Computed values

At the DFT (PBE) level, TiNb2N3 (P-3m1, trigonal) shows an a of 3.065 angstrom, a c of 7.639 angstrom, a density of 7.369 g/cm3 and a mean distance to the closest neighbouring atom of 2.168 angstrom.

At the PBE+U level, LaCoF6 (P42/mcm, tetragonal) shows an a of 5.013 angstrom and a c of 8.695 angstrom.

According to rVV10, Ge4STeSe2 (Pm, monoclinic) (ε_biax = -1% in the (001) plane) has an a of 4.528 angstrom, a b lattice parameter of 3.931 angstrom, a c of 11.37 angstrom, a density of 4.988 g/cm3, a mean distance to the closest neighbouring atom of 2.585 angstrom and a shortest Te–X distance (X in the first shell) of 2.771 angstrom.

At the DFT (PBE) level, Ba2LaSbO6 (R-3) shows an a of 6.185 angstrom, a c of 14.95 angstrom, a density of 6.348 g/cm3, a mean distance to the closest neighbouring atom of 2.212 angstrom, a shortest Ba–X distance (X in the first shell) of 2.771 angstrom and a longest Ba–neighbour distance in the first coordination sphere of 2.771 angstrom.

According to DFT (PBE), CrRuCuGa (P4mm) (at 12 GPa) has an a of 3.013 angstrom, a c of 5.631 angstrom, a density of 9.305 g/cm3, a mean distance to the closest neighbouring atom of 2.519 angstrom and an average nearest-neighbor distance at the 10-coordinate Ru site of 2.601 angstrom.

At the DFT (PBEsol) level, Ni3Ag3Sn2 (R3m, rhombohedral) (at p = 20 GPa) shows an a of 4.252 angstrom, a c of 20.99 angstrom, a density of 11.18 g/cm3 and a mean distance to the closest neighbouring atom of 2.553 angstrom.

At the DFT (PBEsol) level, NbWAlC (P-6m2, hexagonal) (at p = 8 GPa) shows an a of 3.003 angstrom, a c of 13.50 angstrom, a density of 9.943 g/cm3, a mean distance to the closest neighbouring atom of 2.277 angstrom and an average nearest-neighbor distance at the 3-coordinate Nb site of 2.148 angstrom.

According to DFT (PBE), In3AlO6 (R3) (-0.8% biaxial strain in the (0001) plane) has an a of 5.348 angstrom, a c of 14.36 angstrom, a density of 6.545 g/cm3, a mean distance to the closest neighbouring atom of 2.009 angstrom, a shortest O–X distance (X in the first shell) of 1.926 angstrom and a longest O–neighbour distance in the first coordination sphere of 2.301 angstrom.

At the DFT (PBEsol) level, MoSi2C3 (P3m1) (+1% biaxial strain in the (0001) plane) shows an a of 3.118 angstrom, a c of 16.09 angstrom, a density of 4.612 g/cm3, a mean distance to the closest neighbouring atom of 1.921 angstrom, a shortest Si–X distance (X in the first shell) of 1.881 angstrom and a longest Si–neighbour distance in the first coordination sphere of 1.953 angstrom.

According to DFT (PBEsol), BaCaFe2O6 (P4/mmm) (spins alternating (001) planes) has an a of 3.851 angstrom, a c of 7.528 angstrom, a density of 5.729 g/cm3 and a mean distance to the closest neighbouring atom of 2.044 angstrom.

At the DFT (PBE) level, NaLaZr2O6 (I-42m, tetragonal) (ε_biax = -3% in the (001) plane) shows an a of 5.563 angstrom, a c of 8.568 angstrom, a density of 5.516 g/cm3, a mean distance to the closest neighbouring atom of 2.173 angstrom, a shortest Na–X distance (X in the first shell) of 2.684 angstrom and a longest Na–neighbour distance in the first coordination sphere of 2.781 angstrom.

At the DFT (PBEsol) level, Ti4HfCN4 (R3m, rhombohedral) (ε_biax = -2.25% in the (0001) plane) shows an a of 2.969 angstrom, a c of 37.64 angstrom, a density of 7.592 g/cm3, a mean distance to the closest neighbouring atom of 2.113 angstrom, a shortest Hf–X distance (X in the first shell) of 2.181 angstrom and a longest Hf–neighbour distance in the first coordination sphere of 2.188 angstrom.

As measured, Ag3Sb (Pmmn) has a = 4.85, b = 5.99, c = 5.24 Å (diffraction, on the paper's own axes). As measured, unstrained Ag3Sb (orthorhombic) has a density of 9.8 g/cm³. At the DFT (PBE) level, Ag3Sb (Pmmn) (-1% biaxial strain in the (010) plane) shows an a of 4.852 angstrom, a b lattice parameter of 6.109 angstrom, a c of 5.332 angstrom, a density of 9.359 g/cm3, a mean distance to the closest neighbouring atom of 2.968 angstrom and a shortest Sb–X distance (X in the first shell) of 3.015 angstrom.

At the DFT (PBEsol) level, NbW3 (Cmmm) shows an a of 3.176 angstrom, a b lattice parameter of 4.491 angstrom, a c of 9.020 angstrom, a density of 16.64 g/cm3 and a mean distance to the closest neighbouring atom of 2.727 angstrom.

At the DFT (PBE) level, BaAl2ZrO6 (R32) (at 4 GPa) shows an a of 5.364 angstrom, a c of 13.18 angstrom, a density of 5.743 g/cm3, a mean distance to the closest neighbouring atom of 2.002 angstrom, a shortest Ba–X distance (X in the first shell) of 2.499 angstrom and a longest Ba–neighbour distance in the first coordination sphere of 2.865 angstrom.

Experimentally, unstrained ReNCl4 (I4) has a = 8.267, c = 4.051 Å (crystal structure determination). According to r2SCAN+rVV10, rhenium nitride tetrachloride (I4, tetragonal) (+0.8% strain applied along the [001] axis) has an a of 8.167 angstrom, a c of 4.047 angstrom, a density of 4.208 g/cm3, a mean distance to the closest neighbouring atom of 2.087 angstrom, a shortest Re–X distance (X in the first shell) of 1.675 angstrom and a longest Re–neighbour distance in the first coordination sphere of 1.675 angstrom.

According to DFT (PBEsol), Co2Pd (Immm, orthorhombic) has an a of 2.589 angstrom, a b lattice parameter of 3.495 angstrom, a c of 7.913 angstrom, a density of 10.40 g/cm3, a mean distance to the closest neighbouring atom of 2.487 angstrom and a shortest Pd–X distance (X in the first shell) of 2.549 angstrom.

At the r2SCAN meta-GGA level, Cd3Hg3Be5ZnS12 (P31m, trigonal) (ε_biax = -3% in the (0001) plane) shows an a of 6.359 angstrom, a c of 13.20 angstrom, a density of 5.152 g/cm3, a mean distance to the closest neighbouring atom of 2.256 angstrom, a shortest Hg–X distance (X in the first shell) of 2.463 angstrom and a longest Hg–neighbour distance in the first coordination sphere of 2.540 angstrom.

At the r2SCAN meta-GGA level, TiW (R3, rhombohedral) shows an a of 7.174 angstrom, a c of 8.782 angstrom, a density of 11.79 g/cm3, a mean distance to the closest neighbouring atom of 2.590 angstrom and a shortest interatomic distance involving W of 2.518 angstrom.

When Ta2Se8I (I422) is measured, a = 9.532, c = 12.761 Å. According to DFT (PBE), Ta2Se8I (I422, tetragonal) has an a of 9.789 angstrom, a c of 12.98 angstrom, a density of 5.984 g/cm3 and a mean distance to the closest neighbouring atom of 2.545 angstrom.

According to PBE+D3(BJ), In2Ga2Se3Te (P3m1, trigonal) has an a of 3.968 angstrom, a c of 16.46 angstrom, a density of 5.429 g/cm3, a mean distance to the closest neighbouring atom of 2.603 angstrom, a shortest Ga–X distance (X in the first shell) of 2.540 angstrom and a longest Ga–neighbour distance in the first coordination sphere of 2.620 angstrom.

According to DFT (PBE), Sn3GeO8 (Immm, orthorhombic) (-0.75% strain applied along the [010] axis) has an a of 6.334 angstrom, a b lattice parameter of 6.661 angstrom, a c of 6.723 angstrom, a density of 6.519 g/cm3, a mean distance to the closest neighbouring atom of 1.986 angstrom and a shortest Sn–X distance (X in the first shell) of 2.022 angstrom.

According to DFT (PBE), TaNb2WC2 (P3m1, trigonal) (ε_biax = -1% in the (0001) plane) has an a of 3.086 angstrom, a c of 19.66 angstrom, a density of 11.77 g/cm3, a mean distance to the closest neighbouring atom of 2.164 angstrom, a shortest W–X distance (X in the first shell) of 2.131 angstrom and a longest W–neighbour distance in the first coordination sphere of 2.132 angstrom.

Measurements on unstrained Ta2O5 (phase not stated) find a density of 8.2 g/cm³ (given as specific gravity). According to DFT (PBE), tantala (Pmmn, orthorhombic) (ε_biax = +0.5% in the (001) plane) has an a of 3.889 angstrom, a b lattice parameter of 13.19 angstrom, a c of 3.896 angstrom, a density of 7.343 g/cm3, a mean distance to the closest neighbouring atom of 1.935 angstrom and a shortest Ta–X distance (X in the first shell) of 1.900 angstrom.